ordered PdGe0.5Si0.5 in P2_1, no. 4, (100)-oriented surface, slab thickness = 14.8 Å by HSE03 (remark: doubtful: it includes the strain energy of another functional's geometry) => surface energy 0.66 J/m²
Au2Ag2Ga in C2/c by PBEsol => formation energy -0.10 eV per atom
InRu3Zr2 in P4/mmm, no. 123, neutral In-on-Ru antisite defect (In(Ru)) (next to 4 In, 6 Ru and 4 Zr), vs. pure elements, 24 atoms/cell by r2SCAN (remark: doubtful) => formation energy 1.46 eV
Sr3V2O8 in R-3m, Lu substituting for Sr (10-fold site), 1 in 6 by r2SCAN => substitution energy 1.02 eV
antiperovskite Sr3SnO in Pm-3m by MS-B86bl => formation energy -1.45 eV per atom
GeS2 (germanium disulfide) in I-42d, no. 122, Pd atom occupying a Ge lattice site (Pd(Ge)), site fraction 1/10 by r2SCAN+rVV10 => calculated widest gap near the Fermi level 1.217 eV, calculated gap between filled and empty levels 0.325 eV; vs experiment: undoped GeS2 (phase not stated): band gap 3.4 eV
Hf4FeSi in P4/mcc, (101) surface, 8.2 Å film by r2SCAN => density of states within about 0.2 eV of the Fermi level 0.959 states/eV per atom
Ni4Pd4Rh in I4/mmm, no. 139, (110)-oriented surface, slab thickness = 22.4 Å by optPBE-vdW => density of states within about 0.2 eV of the Fermi level 1.441 states/eV per atom, spin polarisation near the Fermi level -59.25 %, largest spin moment on one atom 0.947 μB
tetragonal dichromium boride, (101)-oriented surface, slab thickness = 9.8 Å by r2SCAN => mean distance to the nearest neighbour 2.084 Å, distance between the film's outermost nuclei 8.362 Å, shortest distance between two atoms 1.938 Å
CdK2SbH in P2_1/m, no. 11 by PBEsol => shear modulus (Hill average) 10.63 GPa, Young's modulus (Hill average) 26.81 GPa, Poisson's ratio (Hill average) 0.261, longitudinal speed of sound in a polycrystal 2.981 km/s, transverse speed of sound in a polycrystal 1.694 km/s
InGa7Te4S4 in P3m1, I substituting for Te (site 2 of 4), 1 in 12 by r2SCAN+D3(BJ)-ATM => substitution energy 0.80 eV
VCsSe2 in C2/c, no. 15, (001)-oriented surface, slab thickness = 5.3 Å by HSE06 => electron affinity 3.49 eV
ordered Sr0.75Ca0.25S in Cmmm, no. 65 by GAM => bulk modulus 49 GPa
ZnRu5Nb4 in P4/mmm, no. 123, neutral Zn vacancy defect (v(Zn)), vs. pure elements, 40 atoms/cell by MACE-MPA-0 (machine-learned potential) => formation energy 1.91 eV
Co2ZnGe in P4/mmm, (110) surface, 8.0 Å film by HISS => work function 4.71 eV
TiNbCSn in P-3m1, no. 164, neutral Nb vacancy defect (v(Nb)), 32 atoms per supercell by r2SCAN => density of states within about 0.4 eV of the Fermi level 0.469 states/eV per atom
Pd2Si (palladium silicide) in P31m, no. 157, In atom occupying a Si lattice site (In(Si)) (site 2 of 2), site fraction 1/9 by MACE-MPA-0 (machine-learned potential) => substitution energy 0.59 eV
BaSi2 (barium disilicide) in P6/mmm, no. 191 by r2SCAN+SOC => volume 25.0 Å³ per atom; vs experiment: volume 26.87 Å³/atom (diffraction)
AlScGe in P4/nmm, no. 129, neutral Sc self-interstitial (Sc(i)), 24 atoms per supercell by LDA => density of states within about 0.4 eV of the Fermi level 0.558 states/eV per atom
NbTa2 in P-3m1, no. 164, (10-10)-oriented surface, slab thickness = 4.0 Å by PBEsol => surface energy 2.95 J/m²
La4Ba in I4/mmm, no. 139, neutral Ba-on-La antisite defect (Ba(La)) (next to 12 La), 25 atoms per supercell by HSE06 => density of states within about 0.4 eV of the Fermi level 1.233 states/eV per atom
Ga3AlAu2Ti2 in Fmmm, no. 69 by PBEsol => density of states within about 0.4 eV of the Fermi level 0.480 states/eV per atom, energy of mixing from TiAuAl2 and TiAuGa2 in the P4/mmm structure 1.302 meV/atom
Ca2Pd2Bi in C2/c, (010) surface, 11.3 Å film by PBEsol => surface energy 0.82 J/m²
V2TiC2 in Immm, no. 71 by r2SCAN => lattice constant a 2.997 Å, lattice constant b 4.008 Å, lattice constant c 9.201 Å, density 5.222 g/cm³, mean distance to the nearest neighbour 2.034 Å, shortest distance between two atoms 2.008 Å
CrIr3 in Pm-3m, Co substituting for Ir, 1 in 24 by PET-OMat-S (machine-learned potential) => substitution energy 0.39 eV
AuCo2Se4 in I4_1/amd, no. 141, neutral Co vacancy defect (v(Co)), 28 atoms per supercell by HSE06 => density of states within about 0.4 eV of the Fermi level 0.350 states/eV per atom
PbGeAs4Te8 in Cm, no. 8 by PET-OMat-S (machine-learned potential) (remark: doubtful: it includes the strain energy of another functional's geometry) => energy of mixing from GeAs2Te4 and PbAs2Te4 in the R3m structure -4.550 meV/atom
monoclinic Li2ZrO3 in C2/c by SevenNet-l3i5 (machine-learned potential) => volume 10.5 Å³ per atom
Co2Ir3W, (110)-oriented film, thickness ≈ 8 Å, indices referred to the ordered cell, Ru substituted for the outermost Co by HSE06 => magnetic moment 0.70 μB per atom
Ru2BaAsP in I4mm, no. 107, Ge atom occupying an As lattice site (Ge(As)), site fraction 1/5 by PBEsol+DMFT => largest lasting moment of a d shell in the paramagnet 0.061 μB, largest instantaneous moment of a d shell 1.449 μB
BaCuSi in P213 by rev-vdW-DF2 => density of states within about 0.4 eV of the Fermi level 0.551 states/eV per atom
Al3InAs2Sb2 in R3m, no. 160, (11-20)-oriented surface, slab thickness = 4.3 Å by PBEsol => surface energy 0.52 J/m²